Compound	Symmetry	System	experiment	Theory	Remark	Result
triclinic Ag1 Lu1 O12 V4	P-1, #2	-	-	PBEsol+U	doubtful	mh* (harmonic average over directions) 6.155 m0
tetragonal Bi1 Nb1 O6 Sr2	P4/mmm, #123	-	-	PBEsol	-	lowest ω_opt(Γ) (< 0 if imaginary) -209.7 cm⁻¹
cubic Ba2 O6 Sn1 Zr1	Fm-3m, #225	-	BaZr0.5Sn0.5O3 (alloy, Pm-3m): band gap = 4.2 eV (UV-vis diffuse reflectance at room temperature)	revTPSS	-	calculated smallest direct gap 4.503 eV
orthorhombic B1 Ni3	Pnma, #62	-2.4% uniaxial strain along [010]	-	LDA	-	average DOS within approximately ±0.4 eV of the Fermi level 0.887 states/eV per atom
rutile ZnF2	P42/mnm	-	highest zone-centre phonon = 522 cm⁻¹ (polarized Raman scattering at room temperature)	PBEsol	without LO-TO splitting	top zone-centre optical mode 508 cm⁻¹
vacancy-ordered double perovskite Rb2PdI6	-	-	-	B3LYP	-	calculated band gap 0.8 eV
rhombohedral Ge1 Si4 Sn3	R3m, #160	+0.8% biaxial strain in the (0001) plane	-	PBEsol	-	length of lattice vector a 4.156 Å; unit-cell parameter c 41.01 Å; density 4.394 g/cm^3; average nearest-neighbour interatomic distance 2.496 Å; distance from silicon to the closest atom in its first coordination shell 2.353 Å; largest Si–ligand distance in the first coordination shell 2.587 Å
rhombohedral B1 Ir3 Li3 Nb2	R3m, #160	-	-	PET-OMat-S (machine-learned potential)	without LO-TO splitting	top zone-centre optical mode 713 cm⁻¹
rhombohedral Bi1 O3 V1	R3m, #160	-	-	MACE-MPA-0 (machine-learned potential)	-	VRH shear modulus G 36.15 GPa; E_VRH 94.44 GPa; elastic stiffness c11 159.5 GPa; elastic stiffness c12 67.88 GPa; elastic stiffness c13 39.79 GPa; elastic stiffness c33 127.9 GPa
hexagonal I1 P1 W1	P-6m2, #187	-	-	PBE+D3(BJ)	-	heat of formation 0.2 eV/atom
orthorhombic Ag3 Ba2 La1 O7	Pmmm, #47	-	-	MACE-MPA-0 (machine-learned potential)	-	mean atomic volume 16 Å3/atom
tetragonal Bi1 O4 V1	P-4m2, #115	on the lattice of BiNbO4	-	vdW-DF-C09	-	net magnetic moment μ 0.0 μB/atom
monoclinic C4 Hf1 Zr3	C2/m, #12	-3% biaxial strain in the (010) plane	-	PBE	-	average DOS within approximately ±0.2 eV of the Fermi level 0.143 states/eV per atom; E_strained − E_unstrained 38.98 meV per atom; mean in-plane stress σ∥ (positive = tensile) -16.70 GPa
hexagonal Cu1 Mn1 P1	P-62m, #189	-	-	MACE-MPA-0 (machine-learned potential)	doubtful: it relaxed to a cell whose proportions differ from the given one's by over 8%	heat of formation -0.2 eV/atom
galena (PbS)	Fm-3m	-	Poisson's ratio = 0.28 (rock salt, ultrasonic sound velocity), longitudinal speed of sound = 3460 m/s (NaCl type), transverse speed of sound = 1900 m/s, or 1.9 km/s (300 K, ultrasonic pulse-echo), Debye temperature = 227 K (cubic, single crystal)	PBE	-	Poisson's ratio (Voigt–Reuss–Hill average) 0.260; speed of sound (longitudinal, polycrystalline) 3.567 km s⁻¹; polycrystalline transverse sound velocity 2.032 km s⁻¹; elastic Debye temperature θD 224.1 K
orthorhombic Nb1 Si4 Ta2 Zr1	Pmmm, #47	at 6 GPa	-	PBEsol	-	largest Si–ligand distance in the first coordination shell 2.989 Å; relative volume variation -3.348 %